How well do first-principles methods describe C15 YRh2?

### Formation energy
| source | value | notes |
|---|---|---|
| measured | -196 kJ/mol, or -0.678 eV per atom | formation enthalpy, by direct-synthesis calorimetry |
| measured | -196.2 kJ/mol, or -0.6778 eV/atom | formation enthalpy, powder, direct synthesis calorimetry at 1473 K |
| MS2 | -0.695 eV/atom | calculated |
| HSEsol | -0.861 eV/atom | calculated |
| PBE0 | -0.873 eV/atom | calculated |
| r²SCAN | -0.774 eV/atom | calculated |
| GGA-PBE | -0.736 eV/atom | calculated |
| revPBE+D3 | -0.717 eV/atom | calculated |
| revTPSS | -0.693 eV/atom | calculated |
| r²SCAN+rVV10 | -0.763 eV/atom | calculated |
| HSE | -0.854 eV/atom | calculated |
| PET-OMATPES (a learned potential that was trained on r²SCAN), at its own relaxed structure and not DFT's | -0.771 eV/atom | calculated |
| vdW-DF2 | -0.797 eV/atom | calculated |
| BLYP | -0.814 eV/atom | calculated |
| rev-vdW-DF2 | -0.753 eV/atom | calculated |
| GGA-PBEsol | -0.729 eV/atom | calculated |

### Lattice constant a
| source | value | notes |
|---|---|---|
| measured | 7.488 Å | C15 Cu2Mg type |
| measured | 7.498 Å | MgCu2 type (C15) |
| PBE0 | 7.472 Å | calculated |
| vdW-DF2 | 7.735 Å | calculated |
| BEEF-vdW | 7.583 Å | calculated |
| B3LYP | 7.575 Å | calculated |
| optB86b-vdW | 7.488 Å | calculated |
| BLYP | 7.66 Å | calculated |
| LDA | 7.382 Å | calculated |
| SCAN | 7.467 Å | calculated |
| HSE | 7.47 Å | calculated |
| GGA-PBEsol | 7.442 Å | calculated |
| GGA-PBE | 7.546 Å | calculated |
| r²SCAN | 7.502 Å | calculated |
| LAK | 7.624 Å | calculated |
| MS2 | 7.476 Å | calculated |

### Volume
| source | value | notes |
|---|---|---|
| measured | 17.49 Å³/atom | diffraction |
| vdW-DF2 | 19.28 Å³/atom | calculated |
| vdW-DF-cx | 17.25 Å³/atom | calculated |
| LDA | 16.8 Å³/atom | calculated |
| SCAN | 17.35 Å³/atom | calculated |
| rev-vdW-DF2 | 17.55 Å³/atom | calculated |
| PET-MAD-S 1.6 (machine-learned potential) | 17.7 Å³/atom | calculated |
| HSEsol | 16.92 Å³/atom | calculated |
| r²SCAN | 17.57 Å³/atom | calculated |
| GGA-PBE | 17.91 Å³/atom | calculated |
| GGA-PBEsol | 17.18 Å³/atom | calculated |
| HSE | 17.37 Å³/atom | calculated |
| PET-OMAD-S (machine-learned potential) | 17.15 Å³/atom | calculated |
| BLYP | 18.72 Å³/atom | calculated |
| PET-OMat-S (machine-learned potential) | 17.88 Å³/atom | calculated |